Computed values

GeSi$_{3}$C$_{3}$Sn(11$\bar{2}$0) surface in P3m1, thickness t = 5.1 Å; DFT (r2SCAN) (remark: doubtful: it includes the strain energy of another functional's geometry); surface energy σ 1.21 J m-2
aluminum arsenide; revPBE+D3(BJ); highest zone-center phonon frequency of the computed cell 396.7 cm-1
InAlGaN$_{3}$ in Cm; DFT-PBEsol (remark: doubtful: it includes the strain energy of another functional's geometry); heat of formation -0.61 eV atom⁻¹
GaAl$_{5}$N$_{4}$As$_{2}$ in P3m1, neutral arsenic vacancy (V$_{\mathrm{As}}$) (site 1 of 2), supercell size: 36 atoms, reference: pure elements; PET-OMat-S (machine-learned potential); formation energy -0.72 eV
ZnSiN2 in P3m1; DFT-PBEsol; conduction-band effective mass 0.24 m_e
Zn$_{5}$HgSe$_{2}$Te$_{4}$ in P3m1; DFT-PBE; cell parameter a 4.303 angstrom; lattice constant c 21.34 angstrom
Ba$_{4}$Mg$_{2}$P$_{3}$Cl$_{3}$ in C2/m; WC (remark: doubtful: it includes the strain energy of another functional's geometry); heat of formation -1.39 eV atom⁻¹
niobium phosphide in I4$_{1}$md; DFT-PBEsol; heat of formation -1.10 eV atom⁻¹
orthorhombic nickel germanide in Pnma; DFT (LDA); cell parameter a 5.245 angstrom; length of lattice vector b 3.430 angstrom; lattice constant c 5.684 angstrom; mass density 8.529 g/cm³; mean NN distance 2.302 angstrom; minimum interatomic distance 2.302 angstrom [measured: a = 5.381, b = 3.428, c = 5.811 Å (on the paper's own axes)]
platinum diselenide, isolated sheet; DFT-PBEsol; valence band maximum below the vacuum level 5.73 eV
In$_{3}$Te$_{4}$ in Fd$\bar{3}$m, neutral indium vacancy (V$_{\mathrm{In}}$) (4-fold site), In-rich limit, 28-atom supercell; DFT (r2SCAN); formation energy -0.05 eV
AgGaSbCl(11$\bar{2}$0) surface in R3m, thickness t = 4.4 Å; HSE06+D3(BJ); calculated E$_{gap}$ 2.82 eV